Simulation summary

When tetragonal Sc4ZnAuAg6 in I4mm, No. 107 is calculated with vdW-DF3-opt1, the mean atomic volume is 17.9 Å3/atom.

We ran PET-OMat-S (machine-learned potential) on tetragonal CaCoNiSn2 in I-4m2, No. 119 and found that its bulk modulus B is 66 GPa.

When monoclinic FeNi2S4 in C2/m, No. 12 is calculated with r2SCAN (remark: doubtful: it relaxed to a cell whose proportions differ from the given one's by over 8%), the bulk modulus B is 80 GPa.

When orthorhombic Ba2PbBi2 in Cmc2_1, No. 36 is calculated with HSE06, the calculated electronic band gap is 0.44 eV.

When orthorhombic La3Cu in Cmcm, No. 63 is calculated with PET-OMat-S (machine-learned potential) (remark: without LO-TO splitting), the highest Γ-point phonon frequency is 130 cm-1.

We ran PBEsol on a freestanding sheet of zinc bromide and found that its VBM depth below vacuum is 6.94 eV.

When trigonal GaAl2As3 in P3m1, No. 156 ((0001) biaxial strain, ε_∥ = +3.6%, ε_⊥ = 0) is calculated with TPSSh, the calculated electronic band gap is 1.29 eV.

When MoRh in P4/mmm (-2.4% biaxial strain in the (001) plane) is calculated with PBEsol, the DOS within ~0.2 eV of E_F is 0.555 states/eV per atom, the average Fermi velocity is 7.177 10⁵ m/s, the strain energy E_s is 27.07 meV atom⁻¹ and the mean in-plane stress (negative in compression) is -13.24 GPa.

We ran vdW-DF3-opt1 on orthorhombic Sc4BiS3 in Pmmm, No. 47 and found that its DOS within ~0.2 eV of E_F is 0.528 states/eV per atom.

When Ce2Rh3Al in R-3m is calculated with WC, the E_f is -0.84 eV/atom.

We ran PBEsol on trigonal CsKTeSe in P3m1, No. 156 and found that its calculated direct band gap is 0.939 eV.

When tetragonal CrCo2Ni9 in P4/mmm, No. 123 is calculated with PBEsol, the E_f is 0.02 eV/atom.

We ran r2SCAN on cubic K2NaSmCl6 in Fm-3m, No. 225 and found that its calculated electronic band gap is 0.00 eV.

We ran Stillinger-Weber (force field) on cubic Hg4STe3 in P-43m, No. 215 ((001) in-plane biaxial strain of -1.5%) and found that its strain energy E_s is 2.391 meV atom⁻¹ and its mean in-plane stress (negative in compression) is -0.814 GPa.

We ran HSEsol on orthorhombic InGa4AlN6 in Pmm2, No. 25 and found that its 589 nm reflectivity is 16.19 %, its refractive index n (λ = 589 nm) is 2.347, its k at 589 nm is 0.000, its refractive index n (λ = 193 nm) is 2.729 and its k at 193 nm is 0.568.

When hexagonal MoCr2AlC2 in P6_3/mmc, No. 194 is calculated with PET-OMat-S (machine-learned potential), the E_f is -0.11 eV/atom.

We ran rVV10 on CH3F2NOS in P-1 (at 1 GPa) and found that its effective mass of electrons is 1.27 m₀.

When tetragonal Cs2MoOBr5 in I4mm, No. 107 is calculated with HSE06 (remark: doubtful: it includes the strain energy of another functional's geometry), the E_f is -1.53 eV/atom.

We ran HSE03 on tetragonal ScAgGe2 in P4/nmm, No. 129 and found that its mean atomic volume is 18.2 Å3/atom.

We ran SevenNet-l3i5 (machine-learned potential) on hexagonal Sc3RuIr2Ga3 in P-62m, No. 189 and found that its softest optical mode frequency at q = 0 (negative if unstable) is 60.93 cm-1.

We ran PBEsol on cubic CaSiO3 perovskite in Pm-3m (-1.5% uniaxial strain along [001]) and found that its calculated direct band gap is 5.106 eV.

Experiment gives unstrained ZrTiO4 (alloy, Pbcn) a band gap of 3.65 eV (diffuse reflectance at room temperature). When ZrTiO4 in P2/c (-3% biaxial strain in the (010) plane) is calculated with HSE06, the calculated direct band gap is 5.117 eV.

We ran PBEsol on orthorhombic YPdAu4 in Cmcm, No. 63 and found that its softest optical mode frequency at q = 0 (negative if unstable) is 23.59 cm-1.

We ran MS-B86bl on AlB2-type NbB2 in P6/mmm and found that its DOS within ~0.2 eV of E_F is 0.338 states/eV per atom and its average Fermi velocity is 8.369 10⁵ m/s.